DFT results

Calculations on TlNbOCl4 [C2, monoclinic] with r2SCAN+rVV10 yield a formation energy per atom of -1.80 eV/atom. With PBEsol, we obtain for HfO2: polar orthorhombic HfO2 with 1 O and 2 Ti added, and 2 Hf removed, in charge state −2, structure 3f907e an E − E_initial of -0.17 eV. With r2SCAN+rVV10, we obtain for the CsPt2P2(1 0 3) surface [I4/mmm, tetragonal] a work function φ of 3.72 eV. With DFT (r2SCAN), we obtain for B20 PtAl [P213] (no spin) a calculated density of 12.70 g/cm^3, a cohesive energy of 5.75 eV/atom and a density of states at the Fermi level of 0.143 per eV per atom. Experiment gives PtAl (P213) a density of 12.8 g/cm³ (X-ray). Calculations on SiO2: α-quartz with 1 N, 2 Na and 2 H added, and 1 O removed, in charge state +1, structure 0fcf34 with PBEsol yield an E − E_initial of -0.14 eV. Calculations on the MgPd2Zn(1 1 0) surface [Fm-3m, cubic] with DFT (r2SCAN) yield a work function φ of 4.32 eV. Calculations on La3Pb [Pm-3m, cubic] with DFT-PBE yield a volume per atom of 33.0 A^3/atom. With PBE (five facets), we obtain for the compound AgZn (B2) with zinc richness equal to 0.7 a {100} facet exposure percentage of 6.22 %, an area fraction of the dominant facets of 68.0 %, a work-function variation of 134 meV and a mean surface stress ⟨f⟩ of 1.57 N/m. With r2SCAN+rVV10, we obtain for beta-SrCN2 [R-3m, rhombohedral] a volume per atom of 17.0 A^3/atom. Experiment gives SrCN2 (R-3m) a volume of 17.12 Å³/atom (293 K, diffraction). Calculations on CaThBi4 [Cmcm, orthorhombic] with r2SCAN+rVV10 yield a formation energy per atom of -0.66 eV/atom. With hybrid DFT (HSE06), we obtain for Ag2SiSe3 [P1, triclinic] a computed band gap of 2.06 eV. Calculations on the LaYNiI(1 0 0) surface [Pnma, orthorhombic] (another cut, no spin) with r2SCAN+rVV10 yield a γ_surf of 0.58 J/m^2. Calculations on the Cu3TaTe2Se2(0 0 1) surface [Cmm2, orthorhombic] with r2SCAN+D4 yield a γ_surf of 0.55 J/m^2. With PET-OMat, on slabs that it relaxed and DFT didn't, we obtain for double perovskite Ba2ScTaO6 [Fm-3m] an average surface energy of the equilibrium crystal shape from slabs relaxed only with a machine-learning potential of 1.08 J/m^2, a surface area contribution of the main facet family to the equilibrium morphology (slabs optimised with an ML potential alone) of 34 %, a flatness of the Wulff polyhedron from surface slabs optimised solely by an ML potential of 1, an elongation of the equilibrium crystal shape from slabs relaxed only with a machine-learning interatomic potential of 1 and a Wulff shape sphericity from slabs relaxed only with a machine-learned potential of 0.96. Calculations on the BaNi12Be6(10-11) surface [R-3m, rhombohedral] (no spin) with DFT (r2SCAN) yield a γ_surf of 1.92 J/m^2. With DFT (r2SCAN), we obtain for Ca2MgTeO6 [P-1, triclinic] a calculated density of 4.19 g/cm^3, an E_compound − E_competing phases of 65 meV/atom and a cohesive energy of 5.00 eV/atom. With DFT (r2SCAN), we obtain for Ru2AlGe2 [P4/mmm, tetragonal] a magnetic moment per atom of 0.00 μB/atom. With PBEsol, we obtain for Si: the Si(001) surface with 6 F added, structure df9ae3 an E − E_initial of 2.26 eV. With PBEsol, we obtain for monoclinic-phase ZrO2 after incorporation of 1 carbon, 1 nitrogen and 1 hydrogen atoms and loss of 1 O (structure no. 440080) an E − E_initial of -0.72 eV. Calculations on CaAsO2I [Cmcm, orthorhombic] with DFT (r2SCAN) yield a magnetic moment per atom of 0.00 μB/atom. Calculations on BeUO4 [Cmcm] (compare: mixture) with LDA against the same mixture yield a LDA decomposition energy (compound minus competing-phase mixture) of 78 meV/atom. Calculations on YSb2O4Cl [P4/mmm] with G0W0 from r2SCAN yield a computed E_g (G0W0) of 2.16 eV. Calculations on CrWO6 [P21] with r2SCAN+rVV10 yield a magnetic moment per atom of 0.00 μB/atom. With DFT (r2SCAN), we obtain for KTeO2F [P1] an E_ST(h⁺) of 0.76 eV and a depth of the in-gap state of the self-trapped hole of 2.39 eV.